Crystal	Symmetry	Case	Theory	Remark	Result	experiment
Al4SiC4	P63mc	+3% uniaxial strain along [1-100]	PBE0	-	lowest optical phonon at the zone centre (negative if imaginary) 84.90 cm⁻¹	-
ZrAuGe	P-6m2, hexagonal	-	r2SCAN	-	density 10.89 g/cm³; mean distance to the nearest neighbour 2.691 Å; lattice constant a 4.409 Å; lattice constant c 6.535 Å; mean distance from the Ge site to its 3 nearest neighbours 2.559 Å	-
Ca$_3$SeC$_3$	P-6m2, hexagonal	-	DD-RSH-CAM	-	theoretical smallest direct gap 3.115 eV	-
ScInN$_2$	Pmmn, orthorhombic	-	r2SCAN	-	lattice constant a 3.260 Å; lattice constant b 4.596 Å; lattice constant c 6.448 Å; density 6.455 g/cm³; mean distance to the nearest neighbour 2.258 Å; shortest distance from Sc to its first shell of neighbours 2.226 Å	-
KIrSe$_2$	R-3m, rhombohedral	-	r2SCAN	-	formation energy -0.77 eV/atom	-
cubic perovskite SrFeO3	Pm-3m	-	PBEsol	-	net magnetic moment 0.69 μB/atom	saturation moment per atom = 0.7 μB (in a saturating field, 4 K, pulsed-field magnetization along [111])
AgSbAs$_2$	I-42d, tetragonal	-	HSE06	-	volume 27.4 Å³/atom	-
In3GaSe2S2	R3m	+1.5% uniaxial strain along [11-20]	HSE06+D3(BJ)	-	theoretical smallest direct gap 1.382 eV; energy relative to the unstrained cell 1.299 meV/atom; uniaxial stress, positive in tension 1.076 GPa	-
Mg$_2$Sc$_2$Cu	I4/mmm, tetragonal	-	LDA	-	elastic constant C33 58.98 GPa; elastic constant C44 56.65 GPa; Poisson's ratio (Hill average) 0.294; longitudinal speed of sound in a polycrystal 5.356 km/s; transverse speed of sound in a polycrystal 2.890 km/s; elastic Debye temperature 358.8 K	-
CaSn2Te3	P-3m1	-	PBEsol	-	elastic constant C13 34.48 GPa; elastic constant C33 66.88 GPa; elastic constant C44 41.56 GPa; Poisson's ratio (Hill average) 0.254; longitudinal speed of sound in a polycrystal 3.705 km/s; transverse speed of sound in a polycrystal 2.128 km/s	-
Pd$_3$Bi	Pmmn, orthorhombic	-	r2SCAN	-	formation energy -0.24 eV/atom	-
PdCoIn$_2$	Fm-3m, cubic	-	PBEsol	-	theoretical band gap 0.00 eV	-
WAlO$_4$	Cmmm, orthorhombic	+2% biaxial strain in the (001) plane	PET-OMAD-S (machine-learned potential)	-	lowest optical phonon at the zone centre (negative if imaginary) 155.7 cm⁻¹	-
Ti$_4$Al$_3$	P6/mmm, hexagonal	-	PET-MAD-S 1.6 (machine-learned potential)	-	formation energy -0.39 eV/atom	-
BeZn$_4$SeTe$_4$	R3m, rhombohedral	-	HSE06	-	theoretical band gap 1.84 eV	-
MoC	Cmcm, orthorhombic	-	PET-OMAD-S (machine-learned potential)	-	volume 11.0 Å³/atom	-
Al$_3$As$_2$Sb	Pmn2$_1$, orthorhombic	-	revTPSS	doubtful: it includes the strain energy of another functional's geometry	formation energy -0.31 eV/atom	-
BaPtCuZn	R3m, rhombohedral	-	HSEsol	-	density of states within about 0.2 eV of the Fermi level 0.357 states/eV per atom	-
BeZnCd$_4$Se$_6$	Cm, monoclinic	-	PET-OMAD-S (machine-learned potential)	-	bulk modulus 56 GPa	-
GaAl$_3$N$_2$Sb$_2$	Cmm2, orthorhombic	-	MN15-L	-	density of states within about 0.2 eV of the Fermi level 0.200 states/eV per atom	-
InBN$_2$	P-4m2, tetragonal	at 4.5 GPa	r2SCAN	-	lattice constant a 2.911 Å; lattice constant c 4.640 Å; density 6.487 g/cm³; mean distance to the nearest neighbour 1.772 Å; shortest distance from N to its first shell of neighbours 1.662 Å; longest distance from N to its first shell of neighbours 1.662 Å	-
AuMgCu2	P4/mmm	-	HISS	-	density of states within about 0.2 eV of the Fermi level 0.227 states/eV per atom; mean Fermi velocity 13.38 10⁵ m/s; shear modulus (Hill average) 41.09 GPa; Young's modulus (Hill average) 108.7 GPa; elastic constant C11 135.0 GPa; elastic constant C12 94.62 GPa	-
ScGaN$_2$	Pmc2$_1$, orthorhombic	-	LDA	-	theoretical smallest direct gap 2.562 eV	-
CsNaLiTaS$_4$	I-4, tetragonal	at 3 GPa	AM05	-	volume 25.0 Å³/atom	-
GaSbSeTe$_2$	C2/m, monoclinic	-	r2SCAN+D3(BJ)	-	density 5.632 g/cm³; mean distance to the nearest neighbour 2.580 Å; lattice constant a 21.66 Å; lattice constant b 4.186 Å; lattice constant c 6.841 Å; β of the conventional cell 92.16 °	-
Y$_3$CuPbS$_7$	P6$_3$, hexagonal	-	HSE06	-	formation energy -1.52 eV/atom	-
NaRbSe	P4/nmm, tetragonal	-	HSE06	-	theoretical smallest direct gap 2.268 eV	-
Mn$_3$Pt$_2$	P4/mmm, tetragonal	-2% uniaxial strain along [100]	PBEsol	not the ground state; doubtful	theoretical band gap 0.00 eV	-
Ta$_5$Nb$_2$	R-3m, rhombohedral	-	PBEsol	-	bulk modulus 200 GPa	-
Sn$_3$Ge$_3$S$_2$Se$_2$Te$_2$	Cm, monoclinic	-	PBEsol	-	mean distance from Ge to its 3 nearest neighbours 2.703 Å; mean distance from Sn to its 3 nearest neighbours 2.859 Å	-
Ti$_4$WCo$_5$	P4/mmm, tetragonal	-	HSE06	-	density of states within about 0.2 eV of the Fermi level 0.370 states/eV per atom; largest spin moment on one atom 1.750 μB	-
MgNa2SiTe4	I-42m, no. 121	-	HSE06	-	density 4.278 g/cm³; mean distance to the nearest neighbour 2.780 Å; lattice constant a 8.199 Å; lattice constant c 7.029 Å; mean distance from the Te site to its first shell of neighbours 2.525 Å	-